NaNbV2O8 (space group P21/m) by r2SCAN+rVV10 → net magnetic moment 0.00 μB/atom
orthorhombic Na$_{3}$AgO$_{2}$ (sodium silver oxide) (space group No. 72) by DFT-r2SCAN → formation energy -1.16 eV/atom
Al2SiO5 (space group C2/c) by DFT-r2SCAN → formation energy -3.12 eV/atom; vs measured: Al2SiO5 (sillimanite, Pnma): formation enthalpy = -2587.8 kJ/mol (298 K)
rhombohedral NH$_{4}$Cl$_{3}$ (space group No. 160) by r2SCAN+D4 → net magnetic moment 0.00 μB/atom
trigonal BaCoO$_{2}$ (barium cobalt oxide) (space group No. 152) by DFT-PBE → largest atomic moment 1.96 μB, magnetisation 0.00 T, lead of parallel spins over the best other order -54 meV per magnetic atom
orthorhombic RbPt$_{2}$B$_{2}$ (rubidium platinum boride) (space group No. 70) by DFT-r2SCAN → formation energy -0.16 eV/atom
Nb3S7 (space group P-6) by DFT-r2SCAN → density 3.73 g/cm³, energy above competing phases 166 meV/atom, cohesive energy 4.94 eV/atom, states at Fermi level 0.41 per eV per atom
rutile ruthenium dioxide by r2SCAN+rVV10 → volume 10.4 Å³/atom; vs measured: volume = 10.45 Å³/atom (diffraction)
rhombohedral SrCa$_{2}$Br$_{6}$ (strontium calcium bromide) (space group No. 148) by evGW0 → calculated band gap 7.50 eV
orthorhombic Cs$_{2}$AuTaSe$_{4}$ (cesium gold tantalum selenide) (space group No. 70) by DFT-PBE → volume 36.6 Å³/atom
Y2PtSi3 (space group Fmmm) by DFT-r2SCAN → volume 19.5 Å³/atom
hexagonal BaPbHgF$_{6}$ (barium lead mercury fluoride) (space group No. 174) by PBE0 → net magnetic moment 0.00 μB/atom
orthorhombic LiScZrO$_{4}$ (lithium scandium zirconium oxide) (space group No. 26) by DD-r2SCANH with spin-orbit coupling → calculated band gap 6.78 eV
monoclinic LiB$_{6}$S$_{3}$ (space group No. 12) by DFT-PBE → bulk modulus 103 GPa
half-Heusler MnNiSb by r2SCAN with spin-orbit coupling in second variation → orbital moment of the most magnetic atom in r2SCAN 0.017 μB
cubic CsBiTh$_{2}$O$_{6}$ (cesium bismuth thorium oxide) (space group No. 225) by r2SCANh → calculated least direct gap 0.35 eV, density 7.92 g/cm³, energy above competing phases 639 meV/atom